## BaCu2SiS4 (I222)
HSE06 results
computed minimum vertical gap between the valence and conduction bands: 2.28 eV
computed Eg (with SOC): 2.28 eV
theoretical density: 3.87 g/cm³
decomposition energy ΔEd (compound minus competing phases): -6 meV atom⁻¹

## Zn2PN3 (Cmc21)
HSEsol results
computed minimum vertical gap between the valence and conduction bands: 5.08 eV
theoretical density: 5.51 g/cm³
decomposition energy ΔEd (compound minus competing phases): -211 meV atom⁻¹

## ilmenite-type AgSbO3
r2SCANh results
computed minimum vertical gap between the valence and conduction bands: 1.65 eV
theoretical density: 6.72 g/cm³
decomposition energy ΔEd (compound minus competing phases): 24 meV atom⁻¹
expt.: AgSbO3 (Fd-3m): band gap = 2.3 eV (powder, spectroscopic ellipsometry)

## güggenite (Cu2MgO3)
r2SCAN+U results
computed minimum vertical gap between the valence and conduction bands: 2.10 eV
expt.: band gap = 1.0 eV

## ZnAlON (Pna21, No. 33)
r²SCAN results
computed minimum vertical gap between the valence and conduction bands: 2.67 eV

## La2O2Te (I4/mmm, No. 139)
HSE06 results
computed minimum vertical gap between the valence and conduction bands: 3.06 eV
computed Eg (with SOC): 2.58 eV

## Sr2W2N5 (C2/m)
HSE06 results
computed minimum vertical gap between the valence and conduction bands: 0.94 eV
theoretical density: 7.29 g/cm³
decomposition energy ΔEd (compound minus competing phases): 39 meV atom⁻¹

## Ra3Cr2S6 (R-3c, No. 167)
HSE06 results
computed minimum vertical gap between the valence and conduction bands: 2.19 eV

## Zn2NI (Pnma, No. 62)
HSE06 results
computed minimum vertical gap between the valence and conduction bands: 3.00 eV

## half-Heusler TiNiSn (F-43m, No. 216)
HSE06 results
computed minimum vertical gap between the valence and conduction bands: 1.59 eV
computed Eg (with SOC): 0.60 eV

## matlockite PbClF
HSE06 results
computed minimum vertical gap between the valence and conduction bands: 4.57 eV
expt.: band gap = 5.2 eV (single crystal, reflection spectroscopy)

## KLaTa2O7 (Amm2, No. 38)
HSE06 results
computed minimum vertical gap between the valence and conduction bands: 4.10 eV

## Ba2BiH (P4/nmm, No. 129)
HSE06 results
computed minimum vertical gap between the valence and conduction bands: 1.13 eV
computed Eg (with SOC): 0.56 eV

## Lu2(CN2)3 (R-3c, No. 167)
r²SCAN results
computed minimum vertical gap between the valence and conduction bands: 4.59 eV

## LaMnSbO6 (P312)
HSE06 results
computed minimum vertical gap between the valence and conduction bands: 4.41 eV

## sinhalite (MgAlO(BO3))
HSE06 results
computed minimum vertical gap between the valence and conduction bands: 6.46 eV

## KCuMg3V3O12 (C2/c, No. 15)
r2SCAN+U results
computed minimum vertical gap between the valence and conduction bands: 2.37 eV

## K2CuP (Cmcm, No. 63)
HSE06 results
computed minimum vertical gap between the valence and conduction bands: 1.99 eV

## Cd3In2S6 (Cm, No. 8)
r2SCAN+rVV10 results
computed minimum vertical gap between the valence and conduction bands: 1.60 eV

## corundum-type In2S3
HSE06 results
computed minimum vertical gap between the valence and conduction bands: 1.72 eV
computed Eg (with SOC): 1.48 eV
expt.: In2S3 (β, I41/amd): smallest direct gap = 2.03 eV (300 K, optical), band gap = 2.0 eV (direct)

## Cu2BeGeTe4 (I-42m, No. 121)
HSE06 results
computed minimum vertical gap between the valence and conduction bands: 0.35 eV

## Ba2Nb2TeO10 (Pbca, No. 61)
r2SCANh results
computed minimum vertical gap between the valence and conduction bands: 4.89 eV
computed Eg (with SOC): 4.86 eV
theoretical density: 5.53 g/cm³
decomposition energy ΔEd (compound minus competing phases): -35 meV atom⁻¹

## Al2SiSe (I-42d, No. 122)
r2SCANh results
computed minimum vertical gap between the valence and conduction bands: 2.10 eV
computed Eg (with SOC): 1.88 eV
theoretical density: 2.87 g/cm³
decomposition energy ΔEd (compound minus competing phases): 68 meV atom⁻¹

## Sr2Sn (Pnma, No. 62)
HSE06 results
computed minimum vertical gap between the valence and conduction bands: 0.53 eV

## Cu2InAlSe4 (I-4, No. 82)
HSE06 results
computed minimum vertical gap between the valence and conduction bands: 1.51 eV

## CdAlAsSe (R3m, No. 160)
r²SCAN results
computed minimum vertical gap between the valence and conduction bands: 1.61 eV

## PaCF (R-3m, No. 166)
HSE06 results
computed minimum vertical gap between the valence and conduction bands: 1.41 eV

## InSb(P2O7)2 (Pna21)
r²SCAN results
computed minimum vertical gap between the valence and conduction bands: 4.15 eV

## orthorhombic K3SbS4
HSE06 results
computed minimum vertical gap between the valence and conduction bands: 3.40 eV

## MgMn2As2 (P-3m1, No. 164)
HSE06 results
computed minimum vertical gap between the valence and conduction bands: 1.78 eV
computed Eg (with SOC): 1.59 eV

## AlGeTe3 (R-3, No. 148)
HSE06 results
computed minimum vertical gap between the valence and conduction bands: 1.83 eV
computed Eg (with SOC): 1.50 eV

## AgCuZnSiTe4 (I-4, No. 82)
HSE06 results
computed minimum vertical gap between the valence and conduction bands: 0.99 eV